Simulation summary

Pd₂SeTe, isolated sheet, lattice fixed to that of Mn₂SeTe by LDA (remark: doubtful) → vacuum work function 5.24 eV
HfSiSe (space group P4/nmm), -1% biaxial strain in the (001) plane by PET-OMat-S (machine-learned potential) (remark: doubtful: it relaxed to a cell whose proportions differ from the given one's by over 8%) → mean atomic volume 18.9 Å3/atom; vs measured: unstrained HfSiSe (P4/nmm): volume 18.27 Å³/atom (diffraction)
ZnHfO3 (space group R3c) by PBE → compression modulus 168 GPa
Sc₂MnS₄Cl₂ (space group I4/mmm), [110], [001] shear strain component = +0.75% by LDA → density of states N(E) averaged over approximately E_F ± 0.2 eV 0.513 states/eV per atom, max. atomic spin moment m_s 3.641 Bohr magnetons, ΔE vs. the undeformed cell -6.193 meV/atom, τ -0.221 GPa